First-principles data

formula	symmetry	case	observed	method	remark	result
ordered AlP₀.₅As₀.₂₅Sb₀.₂₅	No. 25	uniaxial strain ε = -1% along [010]	-	PBEsol	-	unit-cell parameter a 4.026 Å; b 7.980 Å; c lattice constant 5.711 Å; mass density 3.317 g cm⁻³; average nearest-neighbor distance ⟨d_NN⟩ 2.429 Å; min. Al–1NN distance 2.398 Å
PbMgLi₂	No. 194	(101̄0) plane strained biaxially by +2.4%, remaining dimensions unchanged	-	r2SCAN	-	E(ε) − E(0) 5.239 meV per atom; mean in-plane normal stress in the tension-positive convention 1.459 GPa
K3Mn2O4	Fddd	-	-	PBE+U	-	unit-cell parameter a 6.153 Å; b 11.72 Å; c lattice constant 17.18 Å
Fe2CoPd	Cmmm	-	-	PBEsol	-	unit-cell parameter a 5.527 Å; b 12.96 Å; c lattice constant 2.701 Å; mass density 9.513 g cm⁻³; average nearest-neighbor distance ⟨d_NN⟩ 2.430 Å; min. Fe–1NN distance 2.256 Å
ordered In₀.₅Al₀.₅N	No. 156	-	In0.5Al0.5N (alloy, wurtzite, P63mc): optical gap = 2.56 eV (film, sputtered on sapphire, degenerate n-type 10^20-10^21 cm-3, Burstein-Moss shifted)	GW (G0W0@PBEsol)	-	calculated minimum direct band gap 1.805 eV
Pb2ZrNbO6	P4/mmm	at 12 GPa	-	r2SCAN	-	volume 13.1 Å³/atom
WVHfC₂	No. 160	-	-	PBE	-	calculated electronic band gap 0.00 eV
Rh₃OsB₈	No. 38	-	-	SevenNet-l3i5 (machine-learned potential)	-	formation energy from the elements -0.27 eV atom⁻¹
VInSr₂S₆	No. 25	at p = 8 GPa	-	PBEsol	-	unit-cell parameter a 4.368 Å; b 7.790 Å; c lattice constant 6.137 Å; mass density 4.241 g cm⁻³; average nearest-neighbor distance ⟨d_NN⟩ 2.392 Å; min. V–1NN distance 2.111 Å
iron dibromide (FeBr₂)	No. 136	-	-	vdW-DF-C09	not the ground state	calculated electronic band gap 0.00 eV
LiGaS2	P3m1	-	LiGaS2 (Pna21): volume = 19.90 Å³/atom (diffraction)	PBEsol	-	volume 19.7 Å³/atom
chalcopyrite CuAlSe2	I-42d	-	volume = 21.54 Å³/atom (diffraction)	LDA	-	volume 20.7 Å³/atom
TaBiSr₂O₆	No. 14	-	-	MACE-MPA-0+D3(BJ) (machine-learned potential)	without LO-TO splitting	highest Γ-point phonon frequency 726 cm⁻¹
Mo4AlSe8	F-43m	-	-	PBEsol	-	volume 19.9 Å³/atom
Sn₃Se₂O₄	No. 5	-	-	LDA	-	hole conductivity effective mass (directional harmonic mean) 2.109 m_e
PtPdSi2	Pmn21	-4.5% uniaxial strain along [100]	-	PBE	-	volume 15.1 Å³/atom
ordered Hf₀.₂₅Zr₀.₂₅Ti₀.₅O₂	No. 35	uniaxial strain ε = +0.5% along [100]	-	r2SCAN	-	volume 11.6 Å³/atom
Zr₂CN	No. 166	-	-	SevenNet-l3i5 (machine-learned potential)	-	volume 12.7 Å³/atom
alpha-alane (aluminum trihydride)	-	uniaxial strain ε = -1% along [0001]	-	PET-OMAD-S (machine-learned potential)	without LO-TO splitting	highest Γ-point phonon frequency 1951 cm⁻¹
Ag2O3	Pn-3m	-	-	HSE06	-	calculated electronic band gap 0.00 eV
SnPdAuAg	No. 6	-	-	r2SCAN+rVV10	-	electronic density of states near the Fermi level (within about 0.2 eV) 0.359 states/eV per atom
Sc3B5N8	P3m1	-	-	r2SCAN+D3(BJ)	-	volume 10.0 Å³/atom
NiTiSi	No. 216	-	-	PBE	-	formation energy from the elements -0.76 eV atom⁻¹
GaFeO3	R32	-2.4% biaxial strain in the (11-20) plane	unstrained GaFeO3 (Pna21): band gap = 2.3 eV (approximate value)	PBE	not the ground state; doubtful	calculated electronic band gap 0.00 eV
Hf2WSiC4	P3m1	-	-	r2SCAN	-	calculated electronic band gap 0.00 eV
TiSnS4	P3m1	at 1.5 GPa	-	LDA	doubtful: the gap is so narrow that the bands may be crossed or inverted	calculated electronic band gap 0.09 eV
ordered Ge₀.₁Si₀.₉	No. 8	uniaxial strain ε = +1% along [010]	-	PBEsol	-	volume 20.4 Å³/atom
In₃NiCo₂	No. 164	-	-	PET-OMat-S (machine-learned potential)	without LO-TO splitting	highest Γ-point phonon frequency 186 cm⁻¹
NbZrHf₂O₈	No. 38	strained +1.5% in shear between [001] and [010]	-	r2SCAN	doubtful	electronic density of states near the Fermi level (within about 0.4 eV) 0.303 states/eV per atom
zinc-blende gallium mononitride	-	-	C11 = 285 GPa (4.7 K, picosecond acoustics); GaN (F-43m): Young's modulus = 293 GPa (film, Berkovich nanoindentation), C12 = 149 GPa (film, 515 nm, 295 K, surface Brillouin scattering), C44 = 157.7 GPa (film, 515 nm, 295 K, surface Brillouin scattering); GaN (wurtzite, P63mc): shear modulus = 121 GPa (single crystal, indentation)	PBEsol	-	modulus of rigidity (Hill average) 106.9 GPa; VRH Young's modulus 269.7 GPa; elastic stiffness constant C11 271.2 GPa; elastic stiffness constant C12 147.0 GPa; elastic stiffness constant C44 153.8 GPa
ordered HgS₀.₂₅Se₀.₂₅Te₀.₅	No. 156	-	-	Stillinger-Weber (force field)	-	modulus of rigidity (Hill average) 16.25 GPa; VRH Young's modulus 43.87 GPa; elastic stiffness constant C11 70.05 GPa; elastic stiffness constant C12 38.87 GPa; elastic stiffness constant C13 35.87 GPa; elastic stiffness constant C33 77.37 GPa
AgPt3Au2	C2	+0.8% biaxial strain in the (001) plane	-	SevenNet-0 (machine-learned potential)	-	volume 16.9 Å³/atom